Simulation summary

* caesium hexafluoroantimonate (CsSbF<sub>6</sub>) (space group R-3, No. 148): HSE06 hybrid DFT atomic volume 19.9 Å³ per atom [lab value: volume = 18.62 Å³/atom (diffraction)]
* AgCoF<sub>6</sub>Ni (space group P4<sub>2</sub>/m, No. 84): r²SCAN+U atomic volume 12.8 Å³ per atom